First-principles data

crystal  space group  method  volume [Å³ per atom]  experiment
monoclinic Sc₃PdGa₃  C2/m, no. 12  r2SCAN  19.0  -
monoclinic Hf₃NiSi₃  C2/m, no. 12  r2SCAN  15.9  -
HgCdSe2  R3m  r2SCAN+rVV10  28.7  -
Zr3NbPd2  P4/mmm  r2SCAN  19.2  -
monoclinic Li₃PmSc₂S₆  C2/m, no. 12  r2SCAN  19.3  -
FrAg5Cl6  C2/m  r2SCAN+rVV10  24.8  -
orthorhombic NbCoNi  Cmcm, no. 63  r2SCAN  13.0  -
monoclinic K₂PuBr₂Cl₄  C2/m, no. 12  r2SCAN+rVV10  30.9  -
Na4(O2)F5  C2/m  r2SCAN  12.2  -
monoclinic RbCeS₂Cl  P2₁/m, no. 11  r2SCAN+rVV10  30.6  -
monoclinic K₂MnHf₂Te₆  C2/m, no. 12  r2SCAN+rVV10  33.5  -
orthorhombic PrRu₂Al₁₀  Cmcm, no. 63  r2SCAN  16.4  -
SrPd6As2  P4/mmm  r2SCAN  17.9  -
monoclinic K₂TcBr₂F₄  C2/m, no. 12  r2SCAN  21.4  -
monoclinic C₁₄H₁₈O₄  P2₁, no. 4  r2SCAN+rVV10  8.6  -
orthorhombic Cs₂NaScP₂  Ibam, no. 72  r2SCAN+rVV10  30.7  -
tetragonal Fr₂AmBr₄  I4/mmm, no. 139  r2SCAN+rVV10  44.5  -
orthorhombic Sr₃Au₃Sn₂  Cmcm, no. 63  r2SCAN  27.7  -
orthorhombic Sc₄GeCSb  Cmcm, no. 63  r2SCAN  20.0  -
LaIrPtGe2  P4/nmm  r2SCAN  19.0  -
Ca5SnSe6  C2/m  r2SCAN+rVV10  26.1  -
monoclinic NiPtCm₂O₆  P2₁/c, no. 14  r2SCAN+U  12.1  -
AgIn(SO4)2  R-3  r2SCAN  12.3  -
tetragonal SrCeV₂O₈  I4̄m2, no. 119  r2SCAN  14.4  -
Sr2Rh5InSi2  P4/mbm  r2SCAN  17.6  -
Ti4Ir5In  P4/mmm  r2SCAN  15.4  -
PMCA CZTS  -  r2SCAN  19.8  Cu2ZnSnS4 (I-4): volume = 20.02 Å³/atom (293 K, diffraction)
hexagonal YbFe₆Ge₆  P6/mmm, no. 191  r2SCAN  14.2  -
orthorhombic Sc₃Zn₃In₂  Cmcm, no. 63  r2SCAN  20.0  -
trigonal Sc₃Mg₂Pd₄  P3̄m1, no. 164  r2SCAN  17.7  -
LaRh6Ga12  R-3m  r2SCAN  16.6  -
triclinic C₂₂H₄₂Si₂  P1̄, no. 2  r2SCAN+rVV10  8.3  -